First-principles data

## TiSnSe4 (space group Imma)
DFT (PBEsol) results
average volume per atom: 24.9 Å³/atom

## wurtzite InSb, (10-10) in-plane biaxial strain of +2%
AM05 results
average volume per atom: 35.8 Å³/atom
experiment: unstrained InSb (F-43m): volume 33.85 Å³/atom (diffraction)

## wurtzite CdTe (space group P63mc)
MACE-MPA-0 (machine-learned potential) results
average volume per atom: 36.9 Å³/atom
experiment: CdTe (F-43m): volume 34.01 Å³/atom (diffraction)

## LiAg3Cl4 (space group C2/m)
GFN1-xTB (tight binding) results
remark: doubtful: it relaxed to a cell whose proportions differ from the given one's by over 8%
average volume per atom: 18.9 Å³/atom

## Ba2LaIrO6 (space group Fm-3m)
DFT (PBE) results
average volume per atom: 16.2 Å³/atom

## TaSiC2 (space group P63mc)
DFT (PBEsol) results
average volume per atom: 12.2 Å³/atom

## Cu2BiSbS4 (space group P2_1/m), uniaxially strained by -2.4% along [010]
DFT (PBE) results
average volume per atom: 21.7 Å³/atom

## Pt2CuAl (space group P4/mmm), -1.5% uniaxial strain along [110]
DFT (PBE) results
average volume per atom: 14.1 Å³/atom

## LaAlO3 (space group Imma)
AM05 results
average volume per atom: 10.9 Å³/atom
experiment: LaAlO3 (Pm-3m): volume 11.11 Å³/atom (diffraction)

## HfTiNO (space group R3m)
MACE-MPA-0 (machine-learned potential) results
average volume per atom: 11.0 Å³/atom

## Ru3CoAl6 (space group P3m1)
DFT (PBEsol) results
average volume per atom: 14.8 Å³/atom

## Zn2GeSiN4 (space group P2_1)
DFT-LDA results
average volume per atom: 10.5 Å³/atom

## SiGe (space group R-3m), (11-20) in-plane biaxial strain of -1.5%
DFT (PBEsol) results
average volume per atom: 20.8 Å³/atom

## hcp Rh (space group P63/mmc)
DFT (PBE) results
average volume per atom: 14.1 Å³/atom
experiment: Rh (Fm-3m): volume 13.75 Å³/atom (diffraction)

## rhombohedral LaGaO3 (space group R-3c), (0001) in-plane biaxial strain of -1.2%
PET-OMAD-S+D3(BJ) (machine-learned potential) results
average volume per atom: 11.5 Å³/atom
experiment: unstrained LaGaO3 (R-3c): volume 11.91 Å³/atom (diffraction)

## hcp Fe (space group P6_3/mmc)
EAM (force field) results
average volume per atom: 11.9 Å³/atom
experiment: Fe (Im-3m): volume 11.78 Å³/atom (298 K, diffraction)

## Ge2BiGaTe5 (space group P3m1)
DFT-LDA results
average volume per atom: 26.9 Å³/atom

## ReBiO4 (space group Cmcm)
rSCAN results
average volume per atom: 13.3 Å³/atom
experiment: volume 13.20 Å³/atom (diffraction)

## Ga5BP6 (space group Cm)
DFT-LDA results
average volume per atom: 18.1 Å³/atom

## CdCl2 (space group Pnnm)
r2SCAN meta-GGA results
average volume per atom: 24.9 Å³/atom
experiment: CdCl2 (R-3m): volume 24.94 Å³/atom (diffraction)

## ferroelectric LiTaO3 (space group R3c)
DFT (PBE) results
average volume per atom: 10.9 Å³/atom
experiment: volume 10.57 Å³/atom (293 K, diffraction)

## cubic BaTiO3, (110) in-plane biaxial strain of +0.8%
rigid-ion Morse (force field) results
average volume per atom: 13.0 Å³/atom
experiment: unstrained BaTiO3 (Pm-3m): volume 13.61 Å³/atom (diffraction)

## rutile VO2 (space group P42/mnm), -1% uniaxial strain along [001]
DFT (PBEsol) results
average volume per atom: 9.6 Å³/atom
experiment: unstrained VO2 (P42/mnm): volume 9.77 Å³/atom (diffraction)

## Zn4SiGe3N8 (space group P1), uniaxially strained by -2.4% along [010]
DFT (PBE) results
average volume per atom: 11.9 Å³/atom

## NaLaZr2O6 (space group Imm2)
DFT (PBEsol) results
average volume per atom: 13.3 Å³/atom

## TiGe (space group P6_3/mmc)
DFT (PBEsol) results
average volume per atom: 21.2 Å³/atom

## InPb2BiO6 (space group Fm-3m)
SevenNet-l3i5 (machine-learned potential) results
average volume per atom: 15.3 Å³/atom

## alumotantite (AlTaO4)
DFT (PBEsol) results
average volume per atom: 10.0 Å³/atom
experiment: volume 10.06 Å³/atom (diffraction)

## Sr3ZrHfTiO9 (space group Amm2), at 20 GPa
DFT-LDA results
average volume per atom: 11.8 Å³/atom

## Hf3ZrN4 (space group Imm2)
PET-OMat-S (machine-learned potential) results
average volume per atom: 11.8 Å³/atom

## GaAlAsSb (space group Pmm2)
DFT (PBE) results
average volume per atom: 26.8 Å³/atom

## GaAl4Sb5 (space group Cm), -2.4% biaxial strain in the (100) plane
PET-OMat-S (machine-learned potential) results
average volume per atom: 29.2 Å³/atom